Within GGA-PBE, Ti₂TaNbN₄ (P2/m, #10) (at a pressure of 8 GPa) is found to have an electronic density of states near the Fermi level (within about 0.2 eV) of 0.432 states/eV per atom.

Within GGA-PBE, LaNi₂Ge₂ (I4/mmm, #139) is found to have an electronic density of states near the Fermi level (within about 0.2 eV) of 0.813 states/eV per atom, a polarization-averaged intraband plasma energy of 4.441 eV, an intraband plasma frequency ω_p (E ∥ ab) of 4.037 eV, a Drude ħω_p (c-axis component) of 5.154 eV, an orientationally averaged ρλ figure of merit of 11.73 10⁻¹⁶ Ω m² and a basal-plane resistivity scaling figure of merit (ρ_0λ) of 13.12 10⁻¹⁶ Ω m².

La2Ag4TlCd (P4/mmm) was studied in r²SCAN, where its electronic density of states near the Fermi level (within about 0.2 eV) equals 0.656 states/eV per atom.

Within GGA-PBE, a sheet of ZrMoSe4 (+2% uniaxial strain in its plane, at right angles to a shortest lattice vector, other dimensions held) is found to have an electronic density of states near the Fermi level (within about 0.2 eV) of 0.534 states/eV per atom.

AgGaOTe (R3m, #160) was studied in LDA, where its electronic density of states near the Fermi level (within about 0.2 eV) equals 0.296 states/eV per atom.

B2 WMo was studied in GGA-PBE, where its electronic density of states near the Fermi level (within about 0.2 eV) equals 0.542 states/eV per atom and its energy relative to the Ama2 phase equals -95.17 meV atom⁻¹.

Ti₅CN₄ (I4/m, #87) (under biaxial strain of +1.6% in the (001) plane, other dimensions fixed) was studied in GGA-PBE, where its electronic density of states near the Fermi level (within about 0.2 eV) equals 0.410 states/eV per atom, its total energy per atom referenced to zero strain equals 9.615 meV atom⁻¹ and its mean biaxial stress (tension positive) equals 9.559 GPa.

Within GGA-PBEsol, an ultrathin sheet of SnSSe (with the lattice vectors of WSSe) is found to have an electronic density of states near the Fermi level (within about 0.2 eV) of 0.608 states/eV per atom.

Within GGA-PBE, Pt₂Cu₃Al₅ (P4/mmm, #123) (under biaxial strain of +1.5% in the (001) plane) (remark: doubtful) is found to have an electronic density of states near the Fermi level (within about 0.2 eV) of 0.325 states/eV per atom and a total energy per atom referenced to zero strain of 1.658 meV atom⁻¹.

Within GGA-PBEsol, CuPb₄P₃ (P6̄m2, #187) (at a pressure of 1 GPa) is found to have an electronic density of states near the Fermi level (within about 0.2 eV) of 0.592 states/eV per atom.

Zr3CN2 (P-3m1) (-1% biaxial strain in the (0001) plane) was studied in GGA-PBE, where its electronic density of states near the Fermi level (within about 0.2 eV) equals 0.296 states/eV per atom.

An ultrathin sheet of ZrSnSe₄ was studied in PW91, where its electronic density of states near the Fermi level (within about 0.2 eV) equals 0.197 states/eV per atom.

rocksalt GeC was studied in r2SCAN+D3(BJ), where its electronic density of states near the Fermi level (within about 0.2 eV) equals 0.385 states/eV per atom and its mean Fermi velocity ⟨v_F⟩ equals 7.109 10⁵ m/s.

Ni₂Al (P3̄m1, #164) (+4.5% [112̄0] uniaxial strain) was studied in r2SCAN+rVV10, where its electronic density of states near the Fermi level (within about 0.2 eV) equals 0.497 states/eV per atom, its total energy per atom referenced to zero strain equals 5.273 meV atom⁻¹ and its stress along the uniaxial loading direction (positive for tension) equals 5.668 GPa.

Within GGA-PBE, NaLaVO₄ (I4mm, #107) (shear strain of +3.6% between the [001] and [100] directions) is found to have an electronic density of states near the Fermi level (within about 0.2 eV) of 0.505 states/eV per atom, a spin polarization near the Fermi level of 86.87 %, a maximum atom-resolved spin moment of 0.703 μ_B, a total energy per atom referenced to zero strain of 2.910 meV atom⁻¹ and a shear stress component of 2.046 GPa.

Within LAK, HfVMn (Imma, #74) (-2% [001] uniaxial strain) is found to have an electronic density of states near the Fermi level (within about 0.2 eV) of 0.553 states/eV per atom.

VCo₂Al (Fm3̄m, #225) was studied in BLYP, where its electronic density of states near the Fermi level (within about 0.2 eV) equals 0.494 states/eV per atom, its mean Fermi velocity ⟨v_F⟩ equals 2.364 10⁵ m/s, its spin polarization near the Fermi level equals 93.00 % and its maximum atom-resolved spin moment equals 0.904 μ_B. As measured, it has an ordered moment of 0.92 μB (for Co).

Ag₂NiSn (Pm, #6) (under biaxial strain of +1.5% in the (001) plane) was studied in LDA, where its electronic density of states near the Fermi level (within about 0.2 eV) equals 0.424 states/eV per atom.

PdNi3Pt2Si2 (Pm) (on the lattice of PdNi3Ge2Si2) was studied in SCAN (remark: doubtful), where its electronic density of states near the Fermi level (within about 0.2 eV) equals 0.351 states/eV per atom.

Sc₂AgTiN₄ (P6̄m2, #187) was studied in vdW-DF-C09, where its electronic density of states near the Fermi level (within about 0.2 eV) equals 0.197 states/eV per atom.

AlB2 (P6/mmm) (-3% biaxial strain in the (0001) plane) was studied in GGA-PBE, where its electronic density of states near the Fermi level (within about 0.2 eV) equals 0.126 states/eV per atom, its total energy per atom referenced to zero strain equals 32.27 meV atom⁻¹ and its mean biaxial stress (tension positive) equals -20.88 GPa.

Ga4N3As (P3m1) (-1.5% uniaxial strain along [1-100]) was studied in LDA, where its electronic density of states near the Fermi level (within about 0.2 eV) equals 0.138 states/eV per atom, its total energy per atom referenced to zero strain equals 1.892 meV atom⁻¹ and its stress along the uniaxial loading direction (positive for tension) equals -3.070 GPa.

Se (Pbam) was studied in PBE+D3(BJ), where its electronic density of states near the Fermi level (within about 0.2 eV) equals 0.473 states/eV per atom and its energy relative to the P3221 phase equals 102.7 meV atom⁻¹.

B27-TiB (under biaxial strain of +0.8% in the (001) plane) was studied in GGA-PBEsol, where its electronic density of states near the Fermi level (within about 0.2 eV) equals 0.501 states/eV per atom, its total energy per atom referenced to zero strain equals 1.686 meV atom⁻¹ and its mean biaxial stress (tension positive) equals 4.287 GPa.